{"compound": "Pt3Cu2Al2", "space_group": "R3m", "method": "DFT (r2SCAN)", "formation energy [eV per atom]": -0.37}
{"compound": "HgZnSeTe", "space_group": "Pmn21", "method": "DFT-PBEsol", "remark": "without LO-TO splitting", "highest zone-center phonon [cm⁻¹]": 204}
{"compound": "WMoS2Se2", "system": "chlorine substituting for sulfur (Cl_S) (next to 2 Mo and 1 W) in a sheet, 1-in-12 replacement", "method": "vdW-DF-cx", "remark": "doubtful", "work function [eV]": 3.89}
{"compound": "AgGaTe2", "space_group": "R3m", "system": "(11-20) surface, 8.9 Å film", "method": "rMS-RPBEl", "ionization energy [eV]": 4.97}
{"compound": "Ag5Al2", "space_group": "R-3m", "system": "(10-11) slab, film 10.0 angstroms in thickness", "method": "DFT (r2SCAN)", "remark": "doubtful: the cells may differ in a second way, such as a distortion that only some of them made, so their differences needn't come from the stated change", "surface energy [J/m²]": 0.98}
{"compound": "Li2TeO4", "space_group": "P4122", "method": "MACE-MPA-0+D3(BJ) (machine-learned potential)", "volume [Å³ per atom]": 10.9, "lab value": "volume = 10.82 Å³/atom (diffraction)"}
{"compound": "ZrNi2Al5", "space_group": "C2/m", "system": "hafnium substituting for zirconium (Hf_Zr), 1-in-4 replacement", "method": "DFT-PBEsol", "remark": "doubtful", "density of states within about 0.4 eV of the Fermi level [states/eV per atom]": 0.300}
{"compound": "Cs2Ni3S4", "space_group": "P63/mmc", "system": "bismuth substituting for nickel (Bi_Ni), 1-in-12 replacement", "method": "DFT-PBEsol", "remark": "doubtful: the moment doesn't fit the electron count, so bands are partly filled on this k-mesh", "net spin moment of the cell [μB]": 0.503, "largest spin moment on one atom [μB]": 0.124}
{"compound": "PdPtGe", "space_group": "P63mc", "method": "DFT (r2SCAN)", "density of states within about 0.4 eV of the Fermi level [states/eV per atom]": 0.318}
{"compound": "SrNi2In2", "space_group": "C2/m", "method": "DFT-PBEsol", "remark": "without LO-TO splitting", "highest zone-center phonon [cm⁻¹]": 231}
{"compound": "YRh2Sn", "space_group": "P63/mmc", "method": "DFT (r2SCAN)", "lattice constant a [Å]": 4.456, "lattice constant c [Å]": 8.998}
{"compound": "ordered Ga0.5Al0.5Te", "space_group": "P-6m2", "system": "zinc substituting for gallium (Zn_Ga), 1-in-8 replacement", "method": "DFT (LDA)", "remark": "doubtful", "net spin moment of the cell [μB]": 0.000, "largest spin moment on one atom [μB]": 0.000}
{"compound": "BaAu2O2", "space_group": "I41/amd", "system": "neutral barium-site vacancy (V_Ba), 30-atom cell, μ_i = μ_i(pure element)", "method": "DFT-PBEsol", "formation energy [eV]": 5.77}
{"compound": "SnGe3S2Se2", "space_group": "R3m", "system": "neutral Sn-on-Ge antisite (site 2 of 3), 32-atom cell", "method": "HISS", "calculated gap between filled and empty levels [eV]": 0.110}
{"compound": "Sr2SnSb2", "space_group": "Cmc21", "method": "DFT-PBEsol", "formation energy [eV per atom]": -0.75}
{"compound": "Ca2CdSb2", "space_group": "Cmc21", "system": "(010) slab, film 8.6 angstroms in thickness", "method": "HSE12+SOC", "calculated band gap [eV]": 1.09}
{"compound": "MoNi9Ga2", "space_group": "P4/mmm", "system": "neutral Mo vacancy, 48-atom cell, from the pure elements", "method": "DFT-PBEsol", "formation energy [eV]": 2.07}
{"compound": "rock-salt TaC", "space_group": "Fm-3m", "system": "iridium substituting for tantalum (Ir_Ta), 1-in-16 replacement", "method": "vdW-DF3-opt1", "density of states within about 0.4 eV of the Fermi level [states/eV per atom]": 0.360}
{"compound": "Li2SrCaMg2Si2N6", "space_group": "C2", "method": "hybrid DFT (HSE06)", "calculated band gap [eV]": 4.23}
{"compound": "PdNb2S6", "space_group": "C2/m", "system": "phosphorus substituting for sulfur (P_S) (site 1 of 3), 1-in-18 replacement", "method": "HSE06+D3(BJ)", "density of states within about 0.4 eV of the Fermi level [states/eV per atom]": 0.093}
{"compound": "Sc3Ni2Ga", "space_group": "P4/mmm", "method": "OFR2", "density of states within about 0.2 eV of the Fermi level [states/eV per atom]": 0.638}
{"compound": "TiPt2S5Se", "space_group": "P3m1", "system": "phosphorus substituting for selenium (P_Se), 1-in-4 replacement", "method": "rVV10", "density of states within about 0.4 eV of the Fermi level [states/eV per atom]": 0.162}
{"compound": "BeCd4Te5", "space_group": "I-4", "system": "Tl substituting for Cd, 1 in 12", "method": "mBEEF", "remark": "doubtful: it includes the strain energy of another functional's geometry", "substitution energy [eV]": 1.18}
{"compound": "MgMn2O8", "space_group": "P-3m1", "system": "free-standing 2D crystal, 2-layer stack", "method": "HSE06+D3", "calculated band gap [eV]": 3.10}
{"compound": "NiTi2O5", "space_group": "Cmcm", "system": "(001) surface, 14.8 Å film", "method": "HISS", "electron affinity [eV]": 2.67}
{"compound": "Ge5Sb3", "space_group": "Pm-3m", "method": "r²SCAN+SOC", "calculated band gap [eV]": 0.00}
{"compound": "H3OBr", "space_group": "R3m", "system": "free-standing 2D crystal, 3-layer stack", "method": "r²SCAN+D3(BJ)", "remark": "doubtful", "ionization energy [eV]": 7.89}
{"compound": "Hf2Cr3Al", "space_group": "R-3m", "system": "neutral Al vacancy, 24-atom cell", "method": "DFT-PBEsol", "density of states within about 0.4 eV of the Fermi level [states/eV per atom]": 1.205}
{"compound": "AlB2", "space_group": "P6/mmm", "system": "(10-11) surface, 10.2 Å film", "method": "optB88-vdW", "remark": "doubtful: it includes the strain energy of another functional's geometry", "surface energy [J/m²]": 1.66}
{"compound": "Y3Cu4Zn2", "space_group": "C2/m", "system": "(010) slab, film 6.4 angstroms in thickness", "method": "DFT-PBEsol", "density of states within about 0.2 eV of the Fermi level [states/eV per atom]": 0.704}
{"compound": "RuNi4", "space_group": "Immm", "system": "(001) slab, film 12.4 angstroms in thickness", "method": "DFT (r2SCAN)", "work function [eV]": 4.19}
{"compound": "SnCdSTe", "space_group": "Pmmn", "method": "DFT (r2SCAN)", "density of states within about 0.4 eV of the Fermi level [states/eV per atom]": 0.152}